Simulation summary

At the r2SCAN+U level, Sr2Y4Cu2Fe2O13 in C2/c, #15 shows a bulk elastic modulus of 139 GPa.

According to r²SCAN, Sc2ZnC in P4/nmm, #129 has a bulk elastic modulus of 104 GPa.

Experimentally, AgCuO2 (C2/m) has a bulk modulus of 118.2 GPa (high-pressure X-ray powder diffraction to 36 GPa). At the r2SCAN+U level, AgCuO2 in I4_1/a, #88 shows a bulk elastic modulus of 109 GPa.

At the r2SCAN+rVV10 level, Ba2SnBi2 in Immm, #71 shows a bulk elastic modulus of 36 GPa.